Formula  Space group  Functional  Result  expt.
KNiNpS3  Cmcm  r2SCAN shifted to the HSE06 gap  index of refraction for a-polarized light (589 nm) 4.01; refractive index along the b axis at 589 nm 2.33; index of refraction along c at a wavelength of 589 nm 3.38  -
Mn2Co2NiIrAl2  P-4m2  r2SCAN meta-GGA  free-carrier plasma frequency 3.45 eV; rms Fermi velocity ⟨v_F²⟩^(1/2) 4.48 ×10⁵ m/s; product of resistivity and mean free path 19.4 ×10⁻¹⁶ Ω m²; ħω_p,min 3.16 eV; max. plasma freq. 3.59 eV; resistivity–mean free path product along the best axis 17.8 ×10⁻¹⁶ Ω m²  -
CuPuGeTe3  P2_1/m  r2SCAN+rVV10  NN Cu–Cu separation 2.55 Å; minimum copper–tellurium bond distance d_min 2.62 Å; minimum germanium–tellurium bond distance d_min 2.84 Å; minimum plutonium–tellurium bond distance d_min 3.19 Å  -
HfZrPd2Cu2Ga2  P-4m2  r2SCAN meta-GGA  free-carrier plasma frequency 3.97 eV; rms Fermi velocity ⟨v_F²⟩^(1/2) 5.33 ×10⁵ m/s; product of resistivity and mean free path 17.2 ×10⁻¹⁶ Ω m²; ħω_p,min 3.94 eV; max. plasma freq. 3.99 eV; resistivity–mean free path product along the best axis 17.1 ×10⁻¹⁶ Ω m²  -
WMoSe4  P-6m2  r2SCAN+rVV10  effective mass of electrons 0.72 mₑ  -
Cs3KTe2  P-4m2  r2SCAN+rVV10  VB1–VB2 splitting 0.03 eV  -
Sr2Pt3GaSn4  P-4m2  r2SCAN meta-GGA  R(450 nm) 43 %; R(550 nm) 59 %; R(633 nm) 63 %; R(650 nm) 64 %  -
HfZr5Si4  P4/m  r2SCAN meta-GGA  orbital-resolved DOS at EF for Hf 5d (eV⁻¹ per Hf atom) 1.23; orbital-resolved DOS at EF for Zr 4d (eV⁻¹ per Zr atom) 0.95; orbital-resolved DOS at EF for Si 3p (eV⁻¹ per Si atom) 0.13  -
W3B2  P4/mbm  r2SCAN meta-GGA  CIELAB lightness L* 84; CIELAB a* 2; b* (CIELAB color) 8; C*ab 9  -
HfCrSi2  Pbam  r2SCAN meta-GGA  average net Bader charge per Hf atom 1.51 e; average net Bader charge per Cr atom 0.26 e; average net Bader charge per Si atom -0.89 e  -
LaMg3Pd2  P6/mmm  r2SCAN meta-GGA  C_abs/V of a small sphere in water (400–700 nm) 28 μm²/μm³; C_abs/V of a small sphere in water (700–1350 nm) 4.2 μm²/μm³  -
CaLa2Cu  P4/mmm  r2SCAN meta-GGA  ε″ (interband, 3 eV) 5.6; ε″ (interband, 5 eV) 4.8  -
La3Zn2In3  Cmcm  r2SCAN meta-GGA  average volume per atom 27.1 Å³/atom  -
C28H18Br4CoF2N2O2  C2  HSE06 hybrid DFT  calculated Eg (direct) 3.12 eV  -
ZrNi  Pnma  r2SCAN meta-GGA  ΔEf -0.45 eV atom⁻¹  ZrNi (Cmcm): formation enthalpy -101 kJ/mol, or -0.523 eV per atom (give or take 0.016, by direct synthesis calorimetry)
Rb3KAu2As2  Pm  r2SCAN+rVV10  average net Bader charge per Rb atom 0.73 e; average net Bader charge per K atom 0.76 e; average net Bader charge per Au atom -0.55 e; average net Bader charge per As atom -0.93 e  -
Zr2Ir2Zn  Immm  r2SCAN meta-GGA  ΔEf -0.79 eV atom⁻¹  -
TiFe4Al  F-43m  r2SCAN meta-GGA  average net Bader charge per Ti atom 1.31 e; average net Bader charge per Fe atom -0.58 e; average net Bader charge per Al atom 1.02 e  -
Hf3PtAl3Ge2  P-62m  r2SCAN meta-GGA  R(450 nm) 45 %; R(550 nm) 55 %; R(633 nm) 53 %; R(650 nm) 53 %  -
Y2RuRhAl  Imm2  r2SCAN meta-GGA  λ at the reflectance dip 550 nm; reflectivity at the dip wavelength 47 %  -
NaPd3O4  Pm-3n  r2SCAN meta-GGA  R(450 nm) 34 %; R(550 nm) 42 %; R(633 nm) 37 %; R(650 nm) 37 %  -
Rb3Ni2PaO6  C2/m  r2SCAN+U  second-order elastic constant C46 6.2 GPa  -
ZrIn2Al  P4/mmm  r2SCAN meta-GGA  NN In–In separation 3.01 Å; minimum zirconium–aluminum bond distance d_min 3.01 Å  -
CsSeF6  R-3m  HSE06 hybrid DFT  calculated Eg (direct) 1.79 eV  -